We ran DFT-r2SCAN on YNbCoAu (space group Amm2, no. 38) (uniaxial strain ε = +0.75% along [001]) and found that its cell volume per atom is 18.8 A^3/atom.
We ran PET-OMAD-S (machine-learned potential) on Ti4NbN5 (space group C2/m, no. 12) and found that its cell volume per atom is 9.5 A^3/atom.
When Y2Hf2O7 (space group C2/m, no. 12) is calculated with DFT-r2SCAN, the cell volume per atom is 16.2 A^3/atom.
When HgPb2Sn (space group Cm, no. 8) is calculated with DFT-r2SCAN, the cell volume per atom is 28.7 A^3/atom.
We ran MEAM (force field) on fcc Ca (space group Fm-3m, no. 225) and found that its cell volume per atom is 43.4 A^3/atom. As measured, it has a volume of 43.34 Å³/atom (diffraction).
When ordered Sn0.5Si0.5O2 (space group I-4, no. 82) is calculated with DFT-PBEsol, the cell volume per atom is 17.9 A^3/atom.
When TaNb2AsP2 (space group Cm, no. 8) (uniaxial strain ε = -1% along [100]) is calculated with PET-OMat-S (machine-learned potential), the cell volume per atom is 16.5 A^3/atom.
We ran DFT-PBE on Ni2PF (space group P3m1) and found that its cell volume per atom is 12.6 A^3/atom.
When Cd2SeTe (space group P3m1) (-1.5% biaxial strain in the (0001) plane) is calculated with DFT-PBE, the cell volume per atom is 32.6 A^3/atom.
We ran rev-vdW-DF2 on NiSiF6 (space group P4/mmm, no. 123) and found that its cell volume per atom is 14.7 A^3/atom.
When α-Al2O3 (under an applied pressure of 10 GPa) is calculated with SevenNet-0 (machine-learned potential), the cell volume per atom is 8.4 A^3/atom. Experiment gives Al2O3 (R-3c) at ambient pressure a volume of 8.47 Å³/atom (diffraction).
We ran SevenNet-l3i5 (machine-learned potential) on Pb2HfSnO6 (space group P4/mmm, no. 123) (under an applied pressure of 16 GPa) and found that its cell volume per atom is 13.0 A^3/atom.
When Ru2Co (space group Fmmm) is calculated with DFT-PBEsol, the cell volume per atom is 12.9 A^3/atom.
When TiTaNb2N4 (space group P3m1) is calculated with r2SCAN+D3(BJ), the cell volume per atom is 10.2 A^3/atom.
When 8H-ZnS is calculated with DFT-PBEsol, the cell volume per atom is 19.2 A^3/atom. In the lab, it shows a volume of 19.71 Å³/atom (8-layer polytype, diffraction).
When 15R-SiC (+1% (0001) biaxial strain) is calculated with DFT-PBEsol, the cell volume per atom is 10.5 A^3/atom. In the lab, unstrained SiC (P3m1) shows a volume of 10.33 Å³/atom (diffraction).